First-principles data

SnSb (P4/mmm)
functional: DFT (PBE)
DOS within ~0.2 eV of E<sub>F</sub>: 0.559 states/eV per atom

Li<sub>6</sub>CdCl<sub>8</sub> (#225)
functional: MACE-MPA-0 (machine-learned potential)
V/N: 19.1 Å³/atom

ZnTiRh<sub>2</sub> (#225)
functional: DFT (r2SCAN)
V/N: 13.8 Å³/atom

SnO (Cmc21)
functional: PBE+D3(BJ)
m<sub>h</sub>* (harmonic average over directions): 0.910 m_e

ordered W<sub>0.5</sub>Mo<sub>0.5</sub>O<sub>2</sub> (#8)
functional: PET-OMat-S+D3(BJ) (machine-learned potential)
polycrystalline shear modulus in the Voigt-Reuss-Hill approximation: 58.02 GPa
E<sub>Hill</sub>: 146.6 GPa
Poisson's ratio (Hill): 0.263

Tm<sub>4</sub>Zr<sub>5</sub>Ni<sub>2</sub>P<sub>4</sub> (#127)
functional: DFT (PBE)
unit-cell parameter a: 12.36 Å
lattice parameter c: 3.766 Å

LuIn<sub>2</sub>Ga (#123)
functional: PW91
K<sub>0</sub>: 59 GPa

KLuTi<sub>2</sub>O<sub>6</sub> (#38)
functional: DFT (PBE)
unit-cell parameter a: 7.719 Å
length of lattice vector b: 5.519 Å
lattice parameter c: 5.708 Å
D<sub>calc</sub>: 5.542 g/cm³
mean NN distance: 1.994 Å

B2 ScCu (Pm-3m)
functional: DFT (PBE)
D<sub>calc</sub>: 5.210 g/cm³
mean NN distance: 2.822 Å
unit-cell parameter a: 3.258 Å
mean distance d<sub>avg</sub> of the 8 nearest atoms from the Cu site: 2.822 Å
experiment: a = 3.256 Å (diffraction)

ordered Hg<sub>0.5</sub>Zn<sub>0.5</sub>S (#156)
functional: DFT (LDA)
formation energy: -0.58 eV per atom

Ti3Ta5C4 (P3m1)
functional: PET-OMat-S (machine-learned potential)
V/N: 13.5 Å³/atom

TaNbCN (#156)
functional: revPBE
DOS within ~0.2 eV of E<sub>F</sub>: 0.645 states/eV per atom
mean carrier speed at the Fermi energy: 3.607 10⁵ m/s

La<sub>2</sub>TiO<sub>5</sub> (#62), +0.8% uniaxial strain along [100]
functional: DFT (PBEsol)
E<sub>strained</sub> − E<sub>unstrained</sub>: 0.342 meV atom⁻¹
longitudinal stress in uniaxial tension (+) or compression (−): 0.960 GPa

MnZnSe<sub>2</sub> (#160)
functional: DFT (r2SCAN)
remark: not the ground state
calculated E<sub>gap</sub>: 0.81 eV

YNi<sub>2</sub>Si<sub>2</sub> (#139), +1.6% uniaxial strain along [100]
functional: PET-OMat-S (machine-learned potential)
E<sub>strained</sub> − E<sub>unstrained</sub>: 2.159 meV atom⁻¹
longitudinal stress in uniaxial tension (+) or compression (−): 2.919 GPa

cadmium metastannate (#12), -3% biaxial strain in the (010) plane
functional: HSE06@PBE
calculated minimum vertical band gap: 1.935 eV
experiment: unstrained CdSnO3 (Pnma): optical gap = 3.0 eV (at an unstated temperature)